DFT results

r2SCAN gives LuHfF7 (Imm2) a crystal density of 5.91 g/cm3, a formation energy with respect to competing phases of 56 meV atom⁻¹ and a cohesive energy (E$_{coh}$) of 6.03 eV/atom. DD-r2SCANH with spin-orbit coupling gives HfTiN2Cl2 (P21/m) a difference between the lowest direct and fundamental band gaps (E$_{dir}$ − E$_{g}$) in DD-r2SCANH of 0.00 eV. r2SCAN+U gives NaVWCl6 (P312) a crystal density of 3.39 g/cm3 and a formation energy with respect to competing phases of 26 meV atom⁻¹. vdW-DF2 predicts that rhombohedral SnPtI$_{6}$ (No. 146) has a formation enthalpy of -0.30 eV/atom. HSE06 predicts that LiBC (P63/mmc) has a calculated bandgap energy of 1.58 eV. In the lab, FeO2H (α, goethite, Pnma) shows a density of 4.2 g/cm³. r2SCAN+rVV10 gives rhombohedral FeO$_{2}$H (No. 160) a crystal density of 3.99 g/cm3, a formation energy with respect to competing phases of 67 meV atom⁻¹ and a cohesive energy (E$_{coh}$) of 4.66 eV/atom. When BaYCo2O5 (P4/mmm) is measured, the formation enthalpy is -2044 kJ/mol (with 5.018 oxygen atoms per formula unit, at 298 K, by solution calorimetry). r2SCAN+U+rVV10 predicts that BaYCo2O5 (P4/mmm) has a formation enthalpy of -2.39 eV/atom. r2SCAN+U+rVV10 gives monoclinic TiCl$_{3}$ (No. 12) a maximum magnetic moment on an individual atom of 0.82 μB, a saturation magnetic polarisation J$_{s}$ of 0.00 T and a ferromagnetic stabilization energy relative to the lowest competing magnetic order of -5 meV per magnetic atom.